{"compound": "H₆NaRuY", "space_group": "No. 216", "method": "at 0 K, LDA", "largest clamped Pockels coefficient r [pm/V]": 7.58, "largest clamped n³r [pm/V]": 102.7, "largest clamped n³r over the permittivity along the field [pm/V]": 8.57}
{"compound": "tetragonal C₂Y", "system": "compare: mixture", "method": "LDA", "volume in LDA [Å³ per atom]": 13.13, "formation energy in LDA [eV per atom]": -0.224, "measured": "volume 13.95 Å³/atom (diffraction), formation enthalpy -26 kcal/mol (298.15 K)"}
{"compound": "GeO₄Po", "space_group": "No. 88", "method": "r²SCAN", "computed band gap [eV]": 3.63}
{"compound": "Ba₃Ge₂O₄Te₃", "space_group": "No. 160", "method": "r²SCAN with independent particles and HSE06's gap, at 589 nm", "birefringence at 589 nm, if that lies below the direct gap": 0.191, "refractive index at 589 nm, if that lies below the direct gap": 2.36}
{"compound": "WMo2Te6", "space_group": "P-6m2", "method": "optB88-vdW", "formation energy [eV per atom]": -0.14}
{"compound": "CdGaInTe₄", "space_group": "No. 82", "method": "r²SCAN+rVV10 with independent particles and r²SCAN+rVV10's gap", "electronic permittivity by independent particles": 9.39, "spread of the onset of absorption between polarisations [eV]": 0.19}
{"compound": "Li3Be2I7", "space_group": "C2/m", "method": "HSE", "computed band gap [eV]": 4.63}
{"compound": "La2O2(CN2)", "space_group": "P-3m1", "method": "r²SCAN", "remark": "without LO-TO splitting", "highest zone-center phonon [cm⁻¹]": 2094}
{"compound": "BaPbSn₄", "space_group": "No. 191", "system": "wavelength: 800, thickness: 10", "method": "PBEsol, for the best-conducting or the mean polarisation", "energy of the lowest plasmon for the best-conducting or the mean polarisation [eV]": 11.56}
{"compound": "Be₃La₂Si₃Th", "space_group": "No. 194", "method": "r²SCAN+rVV10", "largest atomic moment [μB]": 0.05, "magnetisation [T]": 0.02, "size of the spin polarisation at Fermi level [%]": 5}
{"compound": "CdGa2Se4", "space_group": "R-3m", "method": "r²SCAN+D4, averaged at 300 K", "mean hole mass [mₑ]": 1.45}
{"compound": "B₂O₈PV", "space_group": "No. 81", "method": "r²SCAN", "static dielectric constant": 6.1}
{"compound": "BaCu2As2", "space_group": "I4/mmm", "method": "r²SCAN+rVV10, from the optical spectrum", "plasma energy of the free electrons [eV]": 4.32}
{"compound": "BaGaLaO₅Sr", "space_group": "No. 46", "system": "NSP calculation", "method": "r²SCAN", "density [g/cm³]": 6.00, "cohesive energy [eV/atom]": 5.69}
{"compound": "AlF₆KLi₂", "space_group": "No. 44", "method": "r²SCAN, of the electrons alone, at long wavelengths", "birefringence": 0.008, "refractive index": 1.359}
{"compound": "BeBr₃Li", "space_group": "No. 20", "method": "r²SCAN+rVV10", "lowest optical vibration [cm⁻¹]": 42, "highest vibration at Γ, with the longitudinal shift [cm⁻¹]": 572, "total width of the hyperbolic ranges [cm⁻¹]": 230, "lowest polar vibration [cm⁻¹]": 302}
{"compound": "Na3Sc7S12", "space_group": "P2/m", "method": "r²SCAN", "computed least direct gap [eV]": 1.48}
{"compound": "AcCrS₃", "space_group": "No. 167", "method": "r²SCAN+rVV10, averaged at 300 K", "mean hole mass [mₑ]": 0.39}
{"compound": "AcAlSi", "space_group": "No. 187", "method": "GGA-PBE", "volume [Å³ per atom]": 25.1}
{"compound": "LiNbCl6", "space_group": "R-3", "method": "r²SCAN+D4", "formation energy [eV per atom]": -1.68}
{"compound": "H₂NaPd₃", "space_group": "No. 65", "method": "linear response in PBEsol", "electron-phonon coupling λ": 0.51}
{"compound": "NaZr2CO2", "space_group": "P-3m1", "method": "GGA-PBEsol", "phonon-limited resistivity at 300 K [μΩ cm]": 26.3}
{"compound": "CuLi₃Sn", "space_group": "No. 160", "method": "r²SCAN+rVV10", "volume [Å³ per atom]": 15.7}
{"compound": "I₅Sn₂Tl", "space_group": "No. 140", "method": "r²SCAN+rVV10", "holes' distance to the next band at their edge [eV]": 0.19, "electrons' least distance to the next band, among the states near their edge [eV]": 0.65, "holes' least distance to the next band, among the states near their edge [eV]": 0.00}